Computed values

Q: What does r2SCAN+rVV10 give for BeGa2Te2 (#119)?
A: The theoretical density is 5.48 g/cm^3, the ΔE vs. competing phases is 229 meV atom⁻¹, the energy of cohesion is 3.11 eV atom⁻¹ and the density of states at the Fermi energy is 0.19 per eV per atom.

Q: What does r2SCAN+rVV10 give for BiSc2AlTe5 (#156)?
A: The theoretical density is 5.65 g/cm^3, the ΔE vs. competing phases is 39 meV atom⁻¹, the energy of cohesion is 3.97 eV atom⁻¹ and the density of states at the Fermi energy is 0.08 per eV per atom.

Task: estimate the HSE06 result for MnSiO4 (#109).
Answer: formation enthalpy -2.17 eV atom⁻¹

Q: What does r2SCAN+U give for Sr2Ni2O5 (#55)?
A: The mean atomic volume is 12.3 Å³/atom.

Task: estimate the HSE06 result for HgZn3Se3S (#8).
Answer: computed bandgap energy 1.79 eV

Q: What does r2SCAN give for the (110) surface of TaRu3B (Pm-3m)?
A: The surface energy σ is 2.89 J/m².

Q: What does r2SCAN give for SiSe2 (#122)?
A: The bulk modulus is 25 GPa.

Task: estimate the r2SCAN+rVV10 result for Ag2S2O5 (#5).
Answer: formation enthalpy -0.93 eV atom⁻¹

Task: estimate the r2SCAN result for Hf2VAu (I4/mmm).
Answer: theoretical density 13.29 g/cm^3, ΔE vs. competing phases 139 meV atom⁻¹, energy of cohesion 5.41 eV atom⁻¹ and density of states at the Fermi energy 0.88 per eV per atom

Task: estimate the r2SCAN+rVV10 result for Ag3F8 (#14) (remark: the magnetic order is undecided).
Answer: highest magnetic moment on any atom 0.55 Bohr magnetons, saturation magnetization 0.08 T and energy by which FM order is favored over the best competing order 0.0 meV per magnetic atom

Q: What does r2SCAN give for HfO2 (#164) (spin polarisation off)?
A: The mean atomic volume is 14.6 Å³/atom.
Experiment gives HfO2 (P21/c) a volume of 11.53 Å³/atom (diffraction).

Q: What does LAK give for ZnSi3P2 (#5)?
A: The rigidity modulus is 65 GPa and the Young's modulus (Y) is 159 GPa.

Q: What does r2SCAN+U give for Cu2CoScO5 (#12)?
A: The total magnetic moment per atom is 0.00 Bohr magnetons per atom.

Task: estimate the a photovoltaic cell's simulation (drift-diffusion, with G0W0's gap and AMSET on r2SCAN's bands) result for Ca2AsI (#166) (light: 450, lifetime: 1, gap: G0W0, bands: semilocal).
Answer: power conversion efficiency under 450 nm laser illumination 0.00 %

Task: estimate the r2SCAN result for SrAgNbO4 (Imma).
Answer: total magnetic moment per atom 0.00 Bohr magnetons per atom

Task: estimate the r2SCAN result for Na2W4O13 (#4).
Answer: total magnetic moment per atom 0.00 Bohr magnetons per atom